First-principles data

r2SCAN+D3(BJ) run on θ-Al2Cu (I4/mcm), (101) surface, 9.4 Å film finished: WF = 4.7 eV
PET-MAD-S 1.6 (machine-learned potential) run on MoTi3N2 (Imm2) (remark: without LO-TO splitting) finished: highest-frequency Γ mode without LO–TO splitting = 670 cm^-1
r2SCAN+rVV10 run on ordered WS1.5Se0.5 (Cm), sheet, thickness 1 layer (remark: doubtful) finished: ionization energy = 6.0 eV
PBEsol run on Be3Na2S4 (P-6m2), point defect O_i×, 27-atom supercell, referenced to the pure elements finished: ΔE_f = -2.4 eV
PBE run on WGeSi (I4mm), point defect As_Ge, sublattice concentration 1/9 finished: density of states within about 0.4 eV of the Fermi energy = 0.205 states/eV per atom
PBE run on zinc-blende BP(110) surface, slab thickness = 20.9 Å finished: ⟨d_NN⟩ = 1.953 Å, height difference between the highest and lowest nuclei in the film = 19.56 Å, minimum nearest-neighbour distance = 1.895 Å
PBEsol run on ordered Mg0.5Hg0.5Se(11-20) surface (R3m), slab thickness = 6.4 Å finished: γ_surf = 0.4 J/m²
LDA run on fluorite-type SrCl2 (Fm-3m) finished: calculated E_gap = 5.0 eV [expt.: band gap = 7.5 eV (Cl K and L2)]